DFT results

hexagonal Hf3B5Bi in No. 187 / DFT (PBEsol) / mean atomic volume 12.7 Å³ per atom
tetragonal BeCd2MgS4 in No. 82 / HSE06 hybrid DFT / mean atomic volume 21.4 Å³ per atom
Ag2CdGeS4 in Pna21 / r2SCAN+rVV10 / mean atomic volume 22.7 Å³ per atom
Ni2GeTe in P3m1 / r2SCAN meta-GGA / mean atomic volume 17.6 Å³ per atom
trigonal Rh3FeMn2 in No. 164 / r2SCAN meta-GGA / mean atomic volume 13.8 Å³ per atom
tetragonal Nb5K2O8 in No. 99 / r2SCAN meta-GGA / mean atomic volume 13.7 Å³ per atom
NiAs-type SnIr in No. 194 / r2SCAN meta-GGA / mean atomic volume 19.4 Å³ per atom; vs experiment: volume 19.05 Å³/atom (diffraction)
triclinic Ba2GeSi7O18 in No. 1 / r2SCAN meta-GGA / mean atomic volume 15.0 Å³ per atom
rhombohedral HfY8N8F2 in No. 166 / r2SCAN+rVV10 / mean atomic volume 14.0 Å³ per atom
Y6Ir2O in P21/c / r2SCAN meta-GGA / mean atomic volume 23.6 Å³ per atom
ScAuGe in P63mc / r2SCAN meta-GGA / mean atomic volume 18.6 Å³ per atom; vs experiment: volume 18.34 Å³/atom (diffraction)
CsHf3ZrN5 in P63mc / r2SCAN+rVV10 / mean atomic volume 13.7 Å³ per atom